Calculated properties

## HfTi3In3 (P63/m)
r2SCAN results
energy of formation: -0.16 eV/atom

## K2AcRu2O7 (I4/mmm)
r2SCAN results
energy of formation: -1.95 eV/atom

## vanthoffite Na₆Mg(SO₄)₄
r2SCAN results
energy of formation: -2.02 eV/atom

## Mg₁₄CoFeO₁₆ (Pmmm, no. 47)
r2SCAN+U results
energy of formation: -2.83 eV/atom

## Mg₂MnPt₉ (P4/mmm, no. 123)
r2SCAN results
energy of formation: -0.59 eV/atom

## VCuGa₂ (P4/mmm, no. 123)
r2SCAN results
energy of formation: -0.21 eV/atom

## MnPdPt₂ (I4/mmm, no. 139)
r2SCAN results
energy of formation: -0.43 eV/atom

## La₂Ir₄AlSi₃ (P4̄m2, no. 115)
r2SCAN results
energy of formation: -1.09 eV/atom

## C₃H₈NO₅P (P2₁/c, no. 14)
r2SCAN+rVV10 results
energy of formation: -0.89 eV/atom

## MgGa2Se4 (P-42m)
r2SCAN+rVV10 results
energy of formation: -0.91 eV/atom

## YIr₂ (P6₃/mmc, no. 194)
r2SCAN results
energy of formation: -0.87 eV/atom
experiment: YIr2 (Fd-3m): formation enthalpy = -178 kJ/mol (give or take 0.029, by direct-synthesis calorimetry)

## La₄Sn₂C (I4/mmm, no. 139)
r2SCAN results
energy of formation: -0.69 eV/atom

## Sc₃Ru₂Pt (P4/mmm, no. 123)
r2SCAN results
energy of formation: -0.89 eV/atom

## V₁₂NiSn₃ (Pmmm, no. 47)
r2SCAN results
energy of formation: -0.10 eV/atom

## RbLi2InBr6 (R-3)
r2SCAN+rVV10 results
energy of formation: -1.50 eV/atom

## Sr₃Th₂PuN₆ (C2/m, no. 12)
r2SCAN results
energy of formation: -1.45 eV/atom